First-principles data

Task: estimate the PBEsol result for orthorhombic TaRuP (Pnma).
Answer: cell volume per atom 14 Å^3/atom

Task: estimate the PBEsol result for Rb3KZn2Pb2 (Pm) (-0.75% biaxial strain in the (001) plane) (remark: doubtful: the gap is so narrow that the bands may be inverted).
Answer: electron band mass 0.16 mₑ

Q: What does SevenNet-0 (machine-learned potential) give for monoclinic Li$_{3}$Au$_{8}$ (C2/m) (remark: without LO-TO splitting)?
A: The highest optical phonon frequency at Γ is 315 cm⁻¹.

Q: What does r2SCAN give for V3Re4Si (Pmmm)?
A: The a-axis lattice constant is 3.026 Å, the unit-cell edge length b is 4.235 Å, the c-axis lattice parameter is 8.503 Å, the mass per unit volume is 14.11 g/cc and the average nearest-neighbour interatomic distance is 2.597 Å.

Q: What does optPBE-vdW give for GdMn2Si2 (I4/mmm) (+1.6% biaxial strain in the (001) plane)?
A: The cell volume per atom is 16 Å^3/atom.

Task: estimate the HSE12s result for hexagonal CoAl$_{3}$ (P6$_{3}$/mmc) (+1.5% uniaxial strain along [0001]).
Answer: cell volume per atom 14 Å^3/atom

Task: estimate the r2SCAN+D3(BJ) result for monoclinic CCl$_{3}$F$_{3}$Si (C2/m).
Answer: cell volume per atom 21 Å^3/atom
Measurements on it find a volume of 21.24 Å³/atom (diffraction).

Task: estimate the r2SCAN result for CeAu4ZnGa (#131) (remark: doubtful: it includes the strain energy of another functional's geometry).
Answer: ΔH$_{f}$ -0.5 eV/atom

Q: What does DSH give for monoclinic Rb$_{6}$H$_{4}$ClF (C2/m) (on the lattice of K6H4ClF)?
A: The theoretical minimum direct band gap is 6.434 eV.

Task: estimate the r2SCAN result for hexagonal Ba$_{6}$AlSbP (P-6).
Answer: cell volume per atom 40 Å^3/atom

Q: What does r2SCAN give for orthorhombic Pt$_{10}$InPb (Pmmm)?
A: The bulk modulus B$_{0}$ is 221 GPa.

Q: What does evGW@r2SCAN give for Sn2SeTe (Pmn21) (+1.6% uniaxial strain along [100])?
A: The theoretical bandgap energy is 0.8 eV.